{"formula": "delta-titanium(II) hydride", "xc": "WC", "density of states within about 0.4 eV of the Fermi level [states/eV per atom]": 0.470}
{"formula": "PtSeTe", "sg": "P3m1", "case": "Cl substituting for Te, 1 in 9", "xc": "PBE+D3(BJ)", "substitution energy [eV]": 0.52}
{"formula": "orthorhombic titanium platinum silicide TiPtSi2(100)", "sg": "Pmn2_1", "case": "d_slab = 8.1 Å", "xc": "PET-OMat-S (machine-learned potential)", "surface energy [J/m2]": 1.13}
{"formula": "γ-copper monoiodide", "sg": "F-43m", "xc": "GFN1-xTB (tight binding)", "shear modulus (Hill average) [GPa]": 17.00, "Young's modulus (Hill average) [GPa]": 46.10, "elastic constant C11 [GPa]": 66.58, "elastic constant C12 [GPa]": 46.51, "elastic constant C44 [GPa]": 24.20, "measured": "C11 = 45.1 GPa (sphalerite), C12 = 30.7 GPa (sphalerite), C44 = 18.2 GPa (sphalerite)"}
{"formula": "tetragonal C1 Hf2 N1", "sg": "P4/mmm", "case": "O(N) defect, 1 out of 8", "xc": "PBEsol", "density of states within about 0.4 eV of the Fermi level [states/eV per atom]": 0.231}
{"formula": "monoclinic ordered Ta0.5Nb0.5C", "sg": "C2", "xc": "PBE", "density of states within about 0.4 eV of the Fermi level [states/eV per atom]": 0.586}
{"formula": "cubic ordered GeTe0.25S0.75", "sg": "Pm-3m", "xc": "RPBE", "calculated band gap [eV]": 0.00}
{"formula": "orthorhombic ordered In0.5Al0.5N(010)", "sg": "Pmc2_1", "case": "d_slab = 5.8 Å", "xc": "HSE06@PBE", "electron affinity [eV]": 3.79}
{"formula": "Sc2Ge2S5", "sg": "P-3m1", "case": "sheet, 1 layer", "xc": "r2SCAN+rVV10", "cleavage energy [J/m2]": 0.28}
{"formula": "orthorhombic Hg2 Mg1 S1 Te2(100)", "sg": "Imm2", "case": "d_slab = 8.9 Å", "xc": "PBE", "ionization energy [eV]": 5.27}
{"formula": "willemite-II Si3N4", "sg": "I-43d", "case": "S substituting for N, 1 in 16", "xc": "MACE-MPA-0 (machine-learned potential)", "substitution energy [eV]": 3.23}
{"formula": "Al2SeS", "sg": "P3m1", "case": "sheet, 4 layers", "xc": "HSE06@PBE", "calculated smallest direct gap [eV]": 3.216}
{"formula": "orthorhombic ordered SnS1.5Se0.5", "sg": "Pmc2_1", "case": "2D slab, 2L", "xc": "HSE03", "remark": "doubtful", "ionization energy [eV]": 6.88}
{"formula": "Al4As3P", "sg": "P-43m", "case": "neutral Al vacancy, 32-atom cell", "xc": "PBEsol", "remark": "doubtful: the moment doesn't fit the electron count, so bands are partly filled on this k-mesh", "net spin moment of the cell [μB]": 1.719, "largest spin moment on one atom [μB]": 0.150}
{"formula": "hexagonal beryllium titanium boride BeTiB(11-20)", "sg": "P-6m2", "case": "d_slab = 4.9 Å", "xc": "PET-OMAD-S (machine-learned potential)", "surface energy [J/m2]": 3.50}
{"formula": "monoclinic silicon(IV) oxide", "sg": "C2", "case": "F(O) defect (site 4 of 5), 1 out of 16", "xc": "PBE", "calculated widest gap near the Fermi level [eV]": 5.044, "calculated gap between filled and empty levels [eV]": 0.000, "measured": "undoped SiO2 (α-quartz, P3121): band gap = 8.9 eV"}
{"formula": "MgZn2O3", "sg": "Pmm2", "case": "S substituting for O (site 4 of 4), 1 in 24", "xc": "revPBE+D3(BJ)", "remark": "doubtful: it includes the strain energy of another functional's geometry", "substitution energy [eV]": 2.25}
{"formula": "BaCu2As2", "sg": "I4/mmm", "case": "(101) surface, 11.8 Å film", "xc": "r2SCAN", "mean distance to the nearest neighbour [Å]": 2.573, "distance between the film's outermost nuclei [Å]": 10.64, "shortest distance between two atoms [Å]": 2.298}
{"formula": "cubic As1 Ni1 Se1", "sg": "P2_13", "xc": "PBE", "lattice constant a [Å]": 5.879, "measured": "a = 5.845 Å"}
{"formula": "orthorhombic ordered Ga0.5Al0.5(100)", "sg": "Aem2", "case": "d_slab = 9.1 Å", "xc": "PBEsol", "work function [eV]": 4.20}
{"formula": "monoclinic magnesium beryllium oxide MgBeO2", "sg": "Cm", "xc": "MACE-MPA-0 (machine-learned potential)", "shear modulus (Hill average) [GPa]": 61.95, "Young's modulus (Hill average) [GPa]": 162.7, "highest zone-centre vibration of the computed cell [cm⁻¹]": 792.5, "energy of mixing from BeO and MgO in the P63mc structure [meV/atom]": 145.5, "Poisson's ratio (Hill average)": 0.313, "longitudinal speed of sound in a polycrystal [km/s]": 8.934}
{"formula": "trigonal bismuth selenide Bi2Se", "sg": "P-3m1", "case": "Mo(Bi) defect (site 2 of 4), 12.5% Mo substitution", "xc": "PBEsol", "remark": "doubtful: the run may have ended in a false, metastable or unconverged electronic or spin state", "density of states within about 0.4 eV of the Fermi level [states/eV per atom]": 0.715, "net spin moment of the cell [μB]": 0.046, "largest spin moment on one atom [μB]": 0.039}
{"formula": "B2 rhodium aluminide", "xc": "PBE", "lattice constant a [Å]": 3.010, "density [g/cm³]": 7.912, "mean distance to the nearest neighbour [Å]": 2.606, "shortest distance between two atoms [Å]": 2.606, "measured": "a = 2.98 Å (CsCl type), density = 8.1 g/cm³ (X-ray)"}
{"formula": "orthorhombic copper silver sulfide(100)", "sg": "Cmcm", "case": "d_slab = 7.8 Å", "xc": "revPBE+D3(BJ)", "electron affinity [eV]": 3.83}
{"formula": "trigonal intermetallic AgCuAl", "sg": "P3m1", "xc": "PBEsol", "lowest optical phonon at the zone centre (negative if imaginary) [cm⁻¹]": 83.83}
{"formula": "orthorhombic titanium(IV) oxide(010)", "sg": "Pnma", "case": "d_slab = 7.5 Å", "xc": "PBE+U", "calculated smallest direct gap [eV]": 3.415, "measured": "bulk TiO2 (anatase, I41/amd): smallest direct gap = 3.5 eV"}
{"formula": "Hf2Zr2CN2", "sg": "R3m", "xc": "PBEsol", "density of states within about 0.4 eV of the Fermi level [states/eV per atom]": 0.434}
{"formula": "rhombohedral Al2 C1 S1(11-20)", "sg": "R3m", "case": "d_slab = 10.4 Å", "xc": "PBE", "ionization energy [eV]": 4.75}
{"formula": "tetragonal intermetallic La6PbSn", "sg": "P4/mmm", "case": "Ca(La) defect (next to 8 La, 2 Pb and 2 Sn), 16.7% Ca substitution", "xc": "PBEsol", "density of states within about 0.4 eV of the Fermi level [states/eV per atom]": 1.220}
{"formula": "orthorhombic dicalcium lead tetraoxide(010)", "sg": "Pbam", "case": "d_slab = 14.9 Å", "xc": "HSE06@PBE", "calculated band gap [eV]": 2.68, "measured": "Ca2PbO4 (Pbam): optical gap = 2.94 eV (from a Tauc plot, at an unstated temperature, by diffuse reflectance, on a powder)"}
{"formula": "monoclinic palladium platinum sulfide PdPtS2(100)", "sg": "P2/m", "case": "d_slab = 9.2 Å", "xc": "PBE", "surface energy [J/m2]": 0.58}
{"formula": "Mg3Cd", "sg": "P63/mmc", "case": "(0001) surface, 7.6 Å film", "xc": "PBEsol", "work function [eV]": 3.90}